{"formula": "Sr8Bi3SbO2", "sg": "No. 38", "xc": "HSE06", "remark": "doubtful: it includes the strain energy of another functional's geometry", "alloy formation enthalpy from the I4/mmm parent compounds Sr4Bi2O and Sr4Sb2O [meV atom⁻¹]": -2.183}
{"formula": "Co2Ge", "sg": "No. 62", "xc": "PBEsol+DMFT", "largest persistent d-electron local moment in the paramagnet [Bohr magnetons]": 0.378, "max. d-shell μ_inst [Bohr magnetons]": 1.451, "quasiparticle mass renormalisation": 1.702}
{"formula": "Hf2Ti3CN4", "sg": "No. 107", "case": "Zr_Hf defect (next to 1 C and 5 N), doped with 25% zirconium", "xc": "rSCAN", "density of states N(E) averaged over approximately EF ± 0.4 eV [states/eV per atom]": 0.359}
{"formula": "RhPdGa", "sg": "No. 107", "case": "neutral Pd_Ga defect, supercell of 27 atoms", "xc": "r2SCAN+SOC", "density of states N(E) averaged over approximately EF ± 0.4 eV [states/eV per atom]": 0.717}
{"formula": "In2Al2AsSb3", "sg": "P1", "case": "neutral As interstitial, 32-atom cell, from the pure elements", "xc": "PBEsol", "energy of formation [eV]": 1.7}
{"formula": "CsKMgPb", "sg": "No. 11", "xc": "rev-vdW-DF2", "calculated HOMO-LUMO gap [eV]": 0.029}
{"formula": "Mg2ScNi9", "sg": "R-3m", "case": "Li substituting for Mg, 1 in 6", "xc": "PBEsol", "density of states N(E) averaged over approximately EF ± 0.4 eV [states/eV per atom]": 1.062, "degree of spin polarisation around EF [%]": -7.73, "total magnetic moment per cell [Bohr magnetons]": 2.619, "maximum local spin moment [Bohr magnetons]": 0.120}
{"formula": "Pt2Ni5", "sg": "No. 12", "case": "(001) surface plane, 17.0 Å thick", "xc": "HSE06", "remark": "doubtful: the cells may be in different spin or electronic states, so their differences needn't come from the stated change", "density of states N(E) averaged over approximately EF ± 0.2 eV [states/eV per atom]": 0.272, "degree of spin polarisation around EF [%]": -24.51, "maximum local spin moment [Bohr magnetons]": 1.196}
{"formula": "CdZn3S2Te2", "sg": "No. 6", "case": "neutral Te_Zn defect (site 3 of 3), relative to the pure elements, supercell of 32 atoms", "xc": "r2SCAN+D3(BJ)", "energy of formation [eV]": 3.2}
{"formula": "Pt6Ag5", "sg": "No. 12", "xc": "vdW-DF-C09", "density of states N(E) averaged over approximately EF ± 0.4 eV [states/eV per atom]": 0.667}
{"formula": "Ta4Nb3VC8", "sg": "P2/m", "case": "neutral O interstitial, 32-atom cell", "xc": "PBEsol", "density of states N(E) averaged over approximately EF ± 0.4 eV [states/eV per atom]": 0.347}
{"formula": "LaSnO", "sg": "P4/nmm", "xc": "TM", "calculated band-gap energy [eV]": 0.0}
{"formula": "SrCaAu2Ga2", "sg": "P-3m1", "case": "(11-20) surface, 9.1 Å film", "xc": "PBEsol", "γ_surf [J m⁻²]": 1.0}
{"formula": "BiTaO4", "sg": "P-1", "experiment": "band gap = 3.06 eV (powder, UV-vis diffuse reflectance)", "xc": "HSE12s", "calculated largest eigenvalue gap in the neighborhood of the Fermi level [eV]": 4.404, "calculated HOMO-LUMO gap [eV]": 4.404}
{"formula": "Zn2In3", "case": "(100) film, about 11 Å thick", "xc": "PBEsol", "electron work function [eV]": 4.2}
{"formula": "Ta2NbP", "case": "(010) thin film, thickness ≈ 14 Å, indices referred to the ordered cell, Mo substituted for the outermost Nb", "xc": "GAM", "calculated band-gap energy [eV]": 0.0}
{"formula": "EuCoRuSi2", "sg": "No. 119", "xc": "SevenNet-l3i5 (machine-learned potential)", "Hill-averaged shear modulus GH [GPa]": 52.94, "polycrystalline Young's modulus (Hill) [GPa]": 136.1, "alloy formation enthalpy from the I4/mmm parent compounds EuRu2Si2 and EuCo2Si2 [meV atom⁻¹]": 25.78, "Poisson's ratio from the Hill-averaged bulk and shear moduli": 0.285, "polycrystalline longitudinal sound velocity [km s⁻¹]": 4.897, "S-wave velocity of the polycrystalline material [km s⁻¹]": 2.684}
{"formula": "Cd2SnGeP4", "sg": "I-4", "xc": "PET-MAD-S 1.6 (machine-learned potential)", "mean atomic volume [Å³ per atom]": 24}
{"formula": "Mg2Ti4CN", "sg": "No. 164", "case": "(11-20) surface plane, 7.6 Å thick", "xc": "SOGGA", "remark": "doubtful: it includes the strain energy of another functional's geometry", "γ_surf [J m⁻²]": 2.2}
{"formula": "MgAgBi", "sg": "No. 216", "case": "(110) surface plane, 16.4 Å thick", "xc": "HSEsol", "density of states N(E) averaged over approximately EF ± 0.2 eV [states/eV per atom]": 0.141}
{"formula": "Co7Pd2Ni5", "sg": "No. 156", "xc": "r²SCAN", "density of states N(E) averaged over approximately EF ± 0.4 eV [states/eV per atom]": 1.005, "degree of spin polarisation around EF [%]": -70.78, "maximum local spin moment [Bohr magnetons]": 1.918}
{"formula": "MgCu2In", "sg": "No. 194", "case": "Ni_Cu defect, 1 out of 12", "xc": "r²SCAN", "unit-cell edge length a [Å]": 4.363, "lattice parameter c [Å]": 7.954, "average nearest-neighbor distance at the 11-coordinate dopant site [Å]": 2.728, "volume change per atom [%]": -0.616}
{"formula": "BaAu2Ga2", "sg": "P4/nmm", "case": "Al substituting for Ga (4-fold site), 1 in 16", "xc": "PBEsol", "substitutional energy [eV]": 0.0}
{"formula": "CsCl-type CaPd", "case": "(110) surface plane, 12.3 Å thick", "xc": "HISS", "remark": "doubtful: it includes the strain energy of another functional's geometry", "γ_surf [J m⁻²]": 0.7}
{"formula": "Y2CrMnO6", "sg": "No. 14", "case": "(010) surface plane, 5.6 Å thick", "xc": "r2SCAN+rVV10", "remark": "not the ground state", "magnetic moment per atom [Bohr magnetons per atom]": 0.7}
{"formula": "Hf2Zr2PtAu3", "sg": "I4mm", "xc": "r2SCAN+SOC", "density of states N(E) averaged over approximately EF ± 0.4 eV [states/eV per atom]": 0.567, "alloy formation enthalpy from the P4mm parent compounds HfZrAu2 and HfZrPt2 [meV atom⁻¹]": 1.970}
{"formula": "Au3Ag3In2", "sg": "No. 156", "xc": "HSE06", "density of states N(E) averaged over approximately EF ± 0.4 eV [states/eV per atom]": 0.281}
{"formula": "GaVO4", "sg": "No. 63", "case": "Ti_V defect, 1 out of 6", "xc": "HSE06", "substitutional energy [eV]": 1.6}
{"formula": "La6ZnGa5", "sg": "Immm", "case": "(100) surface, 7.9 Å film", "xc": "PBEsol", "density of states N(E) averaged over approximately EF ± 0.2 eV [states/eV per atom]": 1.266}
{"formula": "Mg2In4AlZnSn4", "sg": "No. 23", "xc": "PBEsol", "density of states N(E) averaged over approximately EF ± 0.4 eV [states/eV per atom]": 0.370, "maximum phonon frequency at Γ (simulation cell) [cm^-1]": 236.1, "alloy formation enthalpy from the Ibam parent compounds MgIn2ZnSn2 and MgIn2AlSn2 [meV atom⁻¹]": 1.228}
{"formula": "Sc3Ni2Cu3", "sg": "P-62m", "xc": "r²SCAN", "mean atomic volume [Å³ per atom]": 16}
{"formula": "CrB-type NbB", "case": "Cl_B defect, 1 out of 14", "xc": "r²SCAN", "density of states N(E) averaged over approximately EF ± 0.4 eV [states/eV per atom]": 0.344}